Crystal, Symmetry, Case, Theory, V/N [Å³ per atom], expt.
Hf2Pt2Se7Te, P3m1, at 4 GPa, rVV10, 22.8, -
MgGeO3, R32, -, DFT-HSE06, 9.6, "MgGeO3 (C2/c): volume 10.88 Å³/atom (293 K, diffraction)"
ordered SnS1.75Te0.25, "R3m, #160", -, PET-OMat-S (machine-learned potential), 25.5, -
YGe2, I4/mmm, -, DFT (LDA), 21.6, -
RbTlO2, R3m, -, DFT-PBEsol, 16.7, -
ordered Sn0.4Si0.3Ge0.3, "Cm, #8", -, r2SCAN+rVV10, 26.0, -
Sc2ZnAl3, R-3m, +1.5% biaxial strain in the (0001) plane, DFT-PBEsol, 17.7, -
Li4AuNI2, "Immm, #71", -, PET-MAD-S 1.6 (machine-learned potential), 21.4, -
SrCaPtAu, F-43m, -, HISS+SOC, 24.5, -
TaNbN2, Pmc21, -, DFT-PBEsol, 12.6, -
lithium orthovanadate (Li3VO4), "P-43m, #215", -, PET-OMat-S (machine-learned potential), 10.9, Li3VO4 (Pmn21): volume 10.65 Å³/atom (diffraction)
Sr-Ca-Ag-Bi compound SrCaAgBi, "F-43m, #216", -, DFT-PBEsol, 28.9, -
MgSc3N (magnesium scandium nitride), "Pm-3m, #221", -, DFT-HSE06, 18.3, -
Zr-Ni-Ag-Al compound ZrNiAgAl, "P-6m2, #187", -, SevenNet-0 (machine-learned potential), 16.8, -
Cd7HgTe8, P3m1, -, PET-MAD-S 1.6 (machine-learned potential), 35.3, -
In2GaTe3 (indium gallium telluride), "P-3m1, #164", -, DFT-PBEsol, 27.6, -
LiZn2GaCd, I-4m2, -, r2SCAN+SOC, 19.4, -
IrPdNi2Si2, P4mm, -, vdW-DF3-opt2, 12.5, -
tetragonal silver indium sulfide, -, -, DFT-PBEsol, 23.9, volume 24.16 Å³/atom (diffraction)
Mo-Nb compound Mo5Nb3, "P4/mmm, #123", -, DFT-r2SCAN, 16.4, -
Hf-Mo-Au compound Hf2MoAu, "P4/mmm, #123", -, DFT-r2SCAN, 18.7, -
La-Ag-Zn compound LaAgZn2, "Fm-3m, #225", -, PET-OMat-S (machine-learned potential), 21.2, -
CaZn2Si2 (calcium zinc silicide), "I4/mmm, #139", -, PET-MAD-S 1.6 (machine-learned potential), 17.8, -
RbZnLuBr6 (rubidium zinc lutetium bromide), "P312, #149", -, DFT-HSE06, 36.6, -
Y-Ga compound YGa3, "Pm-3m, #221", -, DFT-r2SCAN, 19.1, -
ordered Ga0.5Al0.5P, "P3m1, #156", [11-20] axis strained uniaxially by +3%, GFN1-xTB (tight binding), 22.2, -
Ti4GaPb, P-6m2, -, HSE03, 17.4, -
Sc2AuCuGe2 (scandium gold copper germanide), "P3m1, #156", -, DFT-PBEsol, 17.1, -
InAl2N3 (indium aluminum nitride), "P3m1, #156", [0001] axis strained uniaxially by +2%, WC, 12.2, -
ordered Mg0.125Cd0.875S0.125Se0.875, "P3m1, #156", (0001) plane strained biaxially by -0.5%, DFT-PBEsol, 27.3, -
BaIrRhO6 (barium iridium rhodium oxide), "P312, #149", [0001] axis strained uniaxially by -0.5%, SevenNet-0 (machine-learned potential), 15.5, -
Rh2NiAl, P4/mmm, -, MACE-MPA-0 (machine-learned potential), 13.1, -